NaFeO2 (Pna21, orthorhombic); DFT (r2SCAN); cohesive energy per atom: 4.65 eV/atom
antiperovskite MgNi3C; DFT-PBE; net magnetic moment μ: 0.00 μB per atom
orthorhombic GeS (Pnma, orthorhombic); DFT-PBE; average volume per atom: 22.0 Å^3/atom [experiment: volume = 20.48 Å³/atom (diffraction)]
zinc-blende GaSb (F-43m); optB86b-vdW; lattice parameter a: 6.164 Å [experiment: a = 6.1 Å (300 K)]
TiOBr (Pmmn, orthorhombic); revPBE; formation energy: -2.04 eV/atom
pyrite-type RuO2; HSE06+D3; average volume per atom: 9.3 Å^3/atom [experiment: RuO2 (P42/mnm): volume = 10.46 Å³/atom (diffraction)]
wurtzite-stannite Cu2CdGeS4; RPBE; lattice parameter a: 7.868 Å; unit-cell edge length b: 6.708 Å; unit cell dimension c: 6.425 Å [experiment: a = 7.702, b = 6.549, c = 6.293 Å (orthorhombic wurtzite-like, diffraction, on the paper's own axes)]
Ce7Ni3 (P63mc, hexagonal); vdW-DF-cx (remark: it relaxed far from the starting structure); compression modulus: 61 GPa [experiment: bulk modulus = 24.6 GPa (298 K, isothermal)]
TmNi2B2C (I4/mmm, tetragonal); AM05; v_L: 6.04 km s⁻¹; transverse sound velocity v_t: 3.04 km s⁻¹; T_D: 459 K [experiment: TmNi2B2C (phase not stated): Debye temperature = 320 K (1.5 to 400 K, calorimetric, specific heat)]
ZnCr2O4 (Fd-3m, cubic); AM05; lattice parameter a: 8.272 Å [experiment: a = 8.317 Å (cubic spinel, powder, 300 K, X-ray diffraction)]
Ni3(BO3)2 (Pnnm); RPBE; lattice parameter a: 4.517 Å; unit-cell edge length b: 5.554 Å; unit cell dimension c: 8.459 Å [experiment: a = 4.459, b = 5.396, c = 8.297 Å (diffraction, on the paper's own axes)]
BN (F-43m, cubic), at the r²SCAN equilibrium geometry; r²SCAN with independent particles and G0W0's gap, where absorption reaches 1 per μm (remark: by direct transitions alone, 4.97 eV above the indirect gap); calculated E_g,opt: 11.57 eV [experiment: band gap = 6.4 eV (cubic)]